Crystal  Symmetry  Case  Theory  Result  lab value
L10 NiPt  -  biaxial ε∥ = +2.4%, (100) plane  DFT (LDA)  V/N 12.9 Å³ per atom  -
IrGe  Pnma  pressurized to 12 GPa  SOGGA  V/N 14.4 Å³ per atom  IrGe (Pnma) at ambient pressure: volume 15.37 Å³/atom (diffraction)
TiTa2NiSi4  Pmm2  at 1.5 GPa  BEEF-vdW  density of states within about 0.2 eV of the Fermi energy 0.656 states/eV per atom  -
LuF3  P63/mmc  -  DFT-PBEsol  ρ 8.790 g/cm³; ⟨dNN⟩ 2.225 Å; cell length a 3.853 Å; lattice parameter c 6.818 Å; avg. NN distance at the Lu site (11 neighbors) 2.386 Å  LuF3 (orthorhombic, Pnma): density 8.3 g/cm³ (298 K)